Na2USiO6 (I41/acd): calculated and measured properties

Density: experiment: 4.85 g/cm³ (single crystal) | calculated: DFT-r2SCAN 4.87 g/cm³
Volume: experiment: 13.52 Å³/atom (diffraction) | calculated: DFT-r2SCAN 13.93 Å³/atom